With PBE+D3(BJ), we obtain for SnPt2Se6 (space group P-3m1) (on the lattice of SnPt2S6) a DOS within ~0.2 eV of EF of 0.259 states/eV per atom. With revPBE+D3(BJ), we obtain for In5Ga3 (space group Pmmm, #47) a DOS within ~0.2 eV of EF of 0.421 states/eV per atom. With WC, we obtain for ZnNiB (space group Pmn21, #31) a DOS within ~0.2 eV of EF of 0.345 states/eV per atom. Calculations on RuNi (space group P4/mmm, #123) (applied [001]–[100] shear of +3%) with r²SCAN+rVV10 yield a DOS within ~0.2 eV of EF of 1.206 states/eV per atom, an average band velocity magnitude at EF of 4.112 10⁵ m/s, a ΔE vs. the undeformed cell of 6.510 meV per atom and a tangential stress of 5.845 GPa. With PBEsol, we obtain for FePt2Ni (space group P4/mmm, #123) (+2% biaxial strain parallel to (110)) (remark: doubtful) a DOS within ~0.2 eV of EF of 0.822 states/eV per atom and an average band velocity magnitude at EF of 3.323 10⁵ m/s. With WC, we obtain for Al2Cu (space group P-3m1, #164) a DOS within ~0.2 eV of EF of 0.244 states/eV per atom and an average band velocity magnitude at EF of 10.06 10⁵ m/s. Calculations on L12 Fe3Ge with PBEsol yield a DOS within ~0.2 eV of EF of 0.751 states/eV per atom, an average band velocity magnitude at EF of 2.438 10⁵ m/s, a spin polarization around the Fermi energy of -62.52 % and a largest atomic spin magnetic moment of 2.100 μB. As measured, it has an ordered moment of 2.2 μB (for Fe, by magnetisation measurements). Calculations on RuNbO4 (space group Cmmm, #65) (+2% biaxial strain parallel to (001)) with PBEsol yield a DOS within ~0.2 eV of EF of 0.574 states/eV per atom, a spin polarization around the Fermi energy of -38.90 %, a largest atomic spin magnetic moment of 0.559 μB, a ΔE vs. the undeformed cell of 1.217 meV per atom and an average in-plane stress (tensile positive) of 1.433 GPa. Calculations on Cu2PbSnS5 (space group P3m1, #156) (0.5 GPa) with rev-vdW-DF2 yield a DOS within ~0.2 eV of EF of 0.691 states/eV per atom. With PBEsol, we obtain for Ti3MoSi3Ge (space group Pmm2, #25) (-1.2% biaxial strain parallel to (001)) a DOS within ~0.2 eV of EF of 0.626 states/eV per atom, a ΔE vs. the undeformed cell of 2.501 meV per atom and an average in-plane stress (tensile positive) of -1.870 GPa. Calculations on Ga3N2As (space group P3m1, #156) (-0.5% biaxial strain parallel to (0001)) with MS2 yield a DOS within ~0.2 eV of EF of 0.106 states/eV per atom. Calculations on CsCl-type MgRh (space group Pm-3m, #221) with PBE yield a DOS within ~0.2 eV of EF of 0.595 states/eV per atom and an average band velocity magnitude at EF of 6.196 10⁵ m/s. With LDA, we obtain for a 2D slab of Sn2Cd2S3Te (with the lattice vectors of Sn2Ge2S3Te) a DOS within ~0.2 eV of EF of 0.142 states/eV per atom. With PBEsol, we obtain for HfZrC2 (space group R-3m, #166) ((0001)-plane biaxial strain: +3%, cell clamped out of plane) a DOS within ~0.2 eV of EF of 0.151 states/eV per atom. Calculations on CoNiSnSi (space group P4mm) with r2SCAN (remark: doubtful) yield a DOS within ~0.2 eV of EF of 0.522 states/eV per atom. With LDA, we obtain for NaSr2CBr (space group P4mm, #99) a DOS within ~0.2 eV of EF of 0.358 states/eV per atom. Calculations on MoNbSeTe3 (space group P3m1, #156) with rev-vdW-DF2 yield a DOS within ~0.2 eV of EF of 0.629 states/eV per atom. Calculations on KLiAu2 (space group P4/mmm, #123) (2 GPa) with PBE yield a DOS within ~0.2 eV of EF of 0.229 states/eV per atom. Calculations on tungsten silicide (space group P4/mmm, #123) with PBEsol yield a DOS within ~0.2 eV of EF of 0.551 states/eV per atom. Calculations on RuCo7 (space group Amm2) with PBE yield a DOS within ~0.2 eV of EF of 1.093 states/eV per atom, a spin polarization around the Fermi energy of -32.13 % and a largest atomic spin magnetic moment of 1.663 μB. With PBEsol, we obtain for Nb3AlC2N2 (space group Cm) a DOS within ~0.2 eV of EF of 0.391 states/eV per atom. With LDA (VWN), we obtain for VPtS4 (space group P2/m, #10) a DOS within ~0.2 eV of EF of 0.429 states/eV per atom, a spin polarization around the Fermi energy of 75.87 % and a largest atomic spin magnetic moment of 1.001 μB. Calculations on L10 iron platinum (space group P4/mmm, #123) (+0.5% biaxial strain parallel to (001)) with LDA (remark: doubtful) yield a DOS within ~0.2 eV of EF of 0.766 states/eV per atom. With PW91, we obtain for MgReSbBi (space group I4/mmm, #139) (with the lattice vectors of LiReSbBi) (remark: doubtful) a DOS within ~0.2 eV of EF of 0.830 states/eV per atom. Calculations on rock-salt TaC (space group Fm-3m) (+3% uniaxial strain along [001], other dimensions held) with PBEsol yield a DOS within ~0.2 eV of EF of 0.325 states/eV per atom, an average band velocity magnitude at EF of 9.339 10⁵ m/s and a longitudinal stress in uniaxial tension (+) or compression (−) of 20.72 GPa. With r2SCAN, we obtain for Ni2Cu3Al3 (space group P4mm) (at 5 GPa) a DOS within ~0.2 eV of EF of 0.366 states/eV per atom. With rev-vdW-DF2, we obtain for ZrTiGe2 (space group R-3m, #166) (uniaxially strained by +1.6% along [0001], zero transverse strain) a DOS within ~0.2 eV of EF of 0.287 states/eV per atom, a ΔE vs. the undeformed cell of 1.995 meV per atom and a longitudinal stress in uniaxial tension (+) or compression (−) of 1.950 GPa. With PBE, we obtain for Ba2MnReSb4 (space group I-4m2, #119) a DOS within ~0.2 eV of EF of 0.564 states/eV per atom, a spin polarization around the Fermi energy of -2.66 % and a largest atomic spin magnetic moment of 3.273 μB. With RPBE, we obtain for Ta2WC3 (space group P-3m1, #164) a DOS within ~0.2 eV of EF of 0.373 states/eV per atom. Calculations on In2SbBi (space group P4mm, #99) (-2.4% biaxial strain parallel to (110)) with revTPSS (remark: doubtful) yield a DOS within ~0.2 eV of EF of 0.367 states/eV per atom. With PBEsol, we obtain for Ti4C3N (space group R-3m, #166) (-2.4% biaxial strain parallel to (0001)) a DOS within ~0.2 eV of EF of 0.229 states/eV per atom, a ΔE vs. the undeformed cell of 22.63 meV per atom and an average in-plane stress (tensile positive) of -15.83 GPa. With PBE, we obtain for delta-vanadium(III) nitride a DOS within ~0.2 eV of EF of 0.810 states/eV per atom and an average band velocity magnitude at EF of 4.391 10⁵ m/s.